DFT results

In experiments on unstrained LiF (Fm-3m), the band gap is 13.6 eV (direct, at zone centre). We ran PBEsol on LiF (biaxial ε_∥ = +1%, (111) plane) and found that its theoretical energy band gap is 8.89 eV.

Experimentally, BP (adamantine, F-43m) at ambient pressure has a band gap of 2.0 eV (300 K). When wurtzite BP (at p = 8 GPa) is calculated with B3LYP, the theoretical energy band gap is 2.35 eV.

In experiments on SnO2 (rutile, P42/mnm), the band gap is 3.5 eV. We ran HSE06 on anatase-type SnO2 (I41/amd) and found that its theoretical energy band gap is 3.29 eV.

In the lab, AgAlS2 (I-42d) shows a band gap of 3.13 eV (chalcopyrite). When chalcopyrite AgAlS2 (I-42d) is calculated with HSE06@PBE, the theoretical energy band gap is 3.11 eV.

Measurements on ZrO2 (P42/nmc) find a band gap of 5.8 eV (tetragonal). When tetragonal ZrO2 (P42/nmc) is calculated with GW (G0W0@LDA), the theoretical energy band gap is 5.75 eV.

We ran rev-vdW-DF2 on KO (P63/mmc) and found that its theoretical energy band gap is 2.17 eV.

We ran WC on β1-NiZn (P4/mmm) and found that its theoretical energy band gap is 0.00 eV.

We ran PBEsol on cubic Zn4Te3O (P-43m) and found that its theoretical energy band gap is 0.00 eV.

Experimentally, unstrained InGaO3 (β-Ga2O3 type, C2/m) has a band gap of 3.3 eV (approximate). We ran HSE06@PBE on hexagonal InGaO3 (P63/mmc) (+1.6% [0001] uniaxial strain, lateral dimensions fixed) and found that its theoretical energy band gap is 3.01 eV.

We ran PBEsol on rhombohedral HfMoVC2 (R3m) and found that its theoretical energy band gap is 0.00 eV.

When SiC (P63mc) is measured, the band gap is 3.3 eV (2H, indirect). We ran GFN1-xTB (tight binding) on wurtzite SiC and found that its theoretical energy band gap is 2.69 eV.

We ran LDA on tetragonal OsAl2 (I4/mmm) (biaxial ε_∥ = -1%, (110) plane) and found that its theoretical energy band gap is 0.15 eV.

When trigonal GaBP2 (P3m1) is calculated with LDA (VWN), the theoretical energy band gap is 0.24 eV.

In experiments on RbH (Fm-3m), the band gap is 4.91 eV (powder, optical transmission). We ran HSE06@PBE on rock-salt RbH (Fm-3m) and found that its theoretical energy band gap is 3.88 eV.

When InZnSb (P4/nmm) is calculated with LDA (VWN), the theoretical energy band gap is 0.00 eV.

We ran SCAN on In4SbP3 (P-43m) and found that its theoretical energy band gap is 0.31 eV.

We ran PBEsol on tetragonal SrC2 (I4/mmm) ([110] axis strained uniaxially by +2%) and found that its theoretical energy band gap is 1.45 eV.

In the lab, Cs3Bi (Fm-3m) shows a band gap of 0.55 eV (β). We ran HSE06 on cubic Cs3Bi (Fm-3m) and found that its theoretical energy band gap is 0.93 eV.

When Hf3MoN4 (P-6m2) (on the lattice of Hf3ZrN4) is calculated with r2SCAN, the theoretical energy band gap is 0.00 eV.

In the lab, InP (F-43m) at ambient pressure shows a band gap of 1.35 eV (300 K). When InP (at p = 2 GPa) is calculated with B3LYP, the theoretical energy band gap is 1.93 eV.

Experimentally, unstrained CsCl (Pm-3m) has a band gap of 8.3 eV. We ran GW (G0W0@PBE) on cubic CsCl (Fm-3m) (in the RbCl lattice) and found that its theoretical energy band gap is 7.47 eV.

Measurements on Mg0.5Zn0.5O (alloy) find a band gap of 4.5 eV (film). We ran LDA on trigonal MgZnO2 (P3m1) and found that its theoretical energy band gap is 1.74 eV.

When unstrained CeO2 (cubic, Fm-3m) is measured, the band gap is 3.2 eV. When ceria (CeO2) (biaxial ε_∥ = +2.25%, (001) plane) is calculated with HSE06, the theoretical energy band gap is 3.27 eV.

As measured, GaSb (F-43m) at ambient pressure has a band gap of 0.73 eV (298 K). We ran WC on zinc-blende GaSb (F-43m) (at 1 GPa) (remark: doubtful: the gap is so narrow that the bands may be crossed or inverted) and found that its theoretical energy band gap is 0.11 eV.

Measurements on unstrained ZnTe (sphalerite, F-43m) find a band gap of 2.25 eV (at Γ). We ran PBE on ZnTe ([111] axis strained uniaxially by +2%) and found that its theoretical energy band gap is 1.02 eV.

We ran HSE06@PBE on tetragonal AlBAs2 (P-4m2) (biaxial ε_∥ = +1%, (001) plane) and found that its theoretical energy band gap is 1.37 eV.

We ran PBEsol on trigonal PtCuAl2 (P3m1) and found that its theoretical energy band gap is 0.00 eV.

We ran PBE0 on rhombohedral GaBAs2 (R3m) and found that its theoretical energy band gap is 1.73 eV.

When tetragonal YAu2 (I4/mmm) is calculated with WC, the theoretical energy band gap is 0.00 eV.

We ran HSE03 on cubic TiPdSi (F-43m) (in the HfPdSi lattice) and found that its theoretical energy band gap is 0.85 eV.

As measured, CaNi2As2 (I4/mmm) has a band gap of 0 eV (a metal, no gap). When tetragonal CaNi2As2 (I4/mmm) is calculated with revTPSS, the theoretical energy band gap is 0.00 eV.

We ran PBE+D3 on GeC (R-3m) (+2.4% uniaxial strain along [0001]) and found that its theoretical energy band gap is 0.31 eV.